## Nd₂NiO₄ (I4/mmm)
HSE06 results
remark: doubtful: the run may have ended in a false, metastable or unconverged electronic or spin state
largest on-site spin moment: 2.810 μB
experiment: Nd2NiO4 (P42/ncm): ordered moment 3.2 μB (for Nd, at 1.5 K, by neutron diffraction, on a polycrystal)

## CoMnNi₃Pd₃ (P4̄m2), -1% biaxial strain in the (001) plane
PBE results
a-axis lattice constant: 3.691 Å
unit-cell parameter c: 7.613 Å
crystallographic density Dx: 9.753 g cm⁻³
mean nearest-neighbour (NN) spacing: 2.568 Å
min. Pd–1NN distance: 2.575 Å
longest Pd bond length in the first coordination shell: 2.763 Å

## barium nickel tantalate (Ba₃NiTa₂O₉) (P3̄m1)
PBEsol results
E_f: -2.84 eV atom⁻¹

## WTiO4 (Pmn21), at 6 GPa
r2SCAN results
a-axis lattice constant: 2.836 Å
b: 9.471 Å
unit-cell parameter c: 4.743 Å
crystallographic density Dx: 7.710 g cm⁻³
mean nearest-neighbour (NN) spacing: 1.931 Å
min. O–1NN distance: 1.890 Å

## CsCl-type potassium iodide
PBE results
calculated band gap: 3.27 eV
experiment: KI (rocksalt, Fm-3m): band gap 6.2 eV

## In₂LiPd (Fm3̄m)
PBEsol results
bulk elastic modulus: 82 GPa

## hafnium titanate (HfTiO₄) (C2/m), -1.5% uniaxial strain along [010]
PBE results
ΔE vs. the undeformed cell: 1.978 meV per atom
uniaxial tensile stress (negative in compression): -3.349 GPa

## wurtzite BP (P63mc)
PBE0@PBE results
calculated band gap: 2.37 eV
experiment: BP (F-43m): band gap 2.0 eV (300 K)

## Mo₄S₅Se₃ (P3m1), +2% biaxial strain in the (0001) plane
PET-MAD-S 1.6+D3(BJ) (machine-learned potential) results
ΔE vs. the undeformed cell: 10.56 meV per atom
average in-plane stress (σxx + σyy)/2 (tensile > 0): 4.274 GPa

## BaO₂STi (Pm)
PBE results
a-axis lattice constant: 4.913 Å
b: 3.793 Å
unit-cell parameter c: 4.994 Å
crystallographic density Dx: 4.447 g cm⁻³
mean nearest-neighbour (NN) spacing: 2.119 Å
∠(a, c) of the conventional cell: 90.22 °

## bcc potassium metal
rev-vdW-DF2 results
electronic DOS in a window of about ±0.2 eV centered on the Fermi energy: 0.747 states/eV per atom
⟨vF⟩: 8.330 10⁵ m/s
shear modulus (VRH average): 1.14 GPa
Young's modulus E in the Hill approximation: 3.15 GPa
C11: 5.03 GPa
C12: 4.50 GPa
experiment: shear modulus 1.3 GPa (bcc), Young's modulus 3.54 GPa (bcc, 90 K), C11 3.7 GPa (300 K), C12 3.14 GPa (bcc, single crystal, 298 K)

## hexagonal Li3P (P63/mmc)
PBE results
calculated min. direct gap: 2.117 eV

## lacunar spinel GaMo₄Se₈
LDA results
remark: doubtful
electronic DOS in a window of about ±0.4 eV centered on the Fermi energy: 0.389 states/eV per atom

## YSc2InN4 (I4/mmm), +2.25% uniaxial strain along [100]
PBEsol results
remark: without LO-TO splitting
highest-frequency Γ mode without LO–TO splitting: 550 cm⁻¹

## LaLuS₃ (P3m1)
PET-OMat-S (machine-learned potential) results
C11: 86.52 GPa
C12: 69.37 GPa
C13: 49.66 GPa
C33: 66.62 GPa
C44: 33.94 GPa

## α-silver aluminum oxide, -3.6% uniaxial strain along [0001]
PBEsol results
calculated band gap: 1.87 eV
experiment: unstrained AgAlO2 (3-layer polytype, R-3m): band gap 3.2 eV (powder, diffuse reflectance)

## CHf₄N₄Zr (R3m)
PBEsol results
crystallographic density Dx: 12.49 g cm⁻³
mean nearest-neighbour (NN) spacing: 2.253 Å
a-axis lattice constant: 3.201 Å
unit-cell parameter c: 39.24 Å
mean bond length between the Zr site and its 6 nearest neighbours: 2.284 Å

## calcium titanium oxide (CaTiO₃) (Amm2)
PBE results
average volume per atom: 12.0 A^3/atom
experiment: CaTiO3 (Pnma): volume 11.17 Å³/atom (298 K, diffraction)

## BaSrRu2O6 (Amm2)
revPBE results
magnetic moment: 0.11 Bohr magnetons per atom

## CoNiO₄Pd₂ (C2/m)
PBE results
magnetic moment: 0.12 Bohr magnetons per atom

## In₃Ni₂O₁₄V₃ (P31m)
PBE+U results
largest on-site spin moment: 1.770 μB

## NbO₆SnSr₂ (I4/m)
PBEsol results
crystallographic density Dx: 5.867 g cm⁻³
mean nearest-neighbour (NN) spacing: 2.128 Å
a-axis lattice constant: 5.722 Å
unit-cell parameter c: 8.347 Å
mean bond length between the Nb site and its 6 nearest neighbours: 1.996 Å

## SnPbSeTe (Pm)
r²SCAN+rVV10 results
E_f: -0.45 eV atom⁻¹

## Zn4SSeTe2 (R3m)
MACE-MPA-0 (machine-learned potential) results
shear modulus (VRH average): 20.70 GPa
Young's modulus E in the Hill approximation: 54.15 GPa
C11: 78.81 GPa
C12: 32.91 GPa
C13: 26.22 GPa
C33: 95.12 GPa